PBE gives Al2TaSbO8 [P2] an effective mass of electrons of 0.61 m_e. Experimentally, BN (P63/mmc) has an optical gap of 5.96 eV (deep-UV photoluminescence). LDA gives h-boron nitride a theoretical bandgap of 3.32 eV. PET-MAD-S 1.6 (machine-learned potential) gives TaSiC₂ [No. 156] a second-order elastic constant C44 of 85.77 GPa, a νH of 0.270, a vL (polycrystal) of 6.801 km/s, a S-wave velocity of the polycrystalline material of 3.817 km/s and a ΘD (elastic) of 549.3 K. SevenNet-0 (machine-learned potential) gives AlGaBN₃ [No. 63] (remark: doubtful: it includes the strain energy of another functional's geometry) an enthalpy of formation of -0.64 eV per atom. PBEsol gives the Ag-Cu-Al compound AgCu₂Al [No. 44] an electronic density of states near the Fermi level (within about 0.4 eV) of 0.287 states/eV per atom. PBEsol gives the rubidium sodium beryllium fluoride RbNaBeF₄ [No. 173] a theoretical bandgap of 6.26 eV. PET-OMat-S (machine-learned potential) predicts that Hg₅S₂Se₂Te [No. 21] has an enthalpy of formation of -0.15 eV per atom. PBE predicts that AlIn₅P₂As₄ [No. 6] (-2.4% equibiaxial strain in (001)) has a lattice parameter a of 7.219 Å, a cell length b of 4.154 Å, a c-axis lattice parameter of 10.59 Å, a density of 5.035 g/cc, an average nearest-neighbor distance ⟨dNN⟩ of 2.542 Å and a shortest bond length from As to its first coordination sphere of 2.481 Å.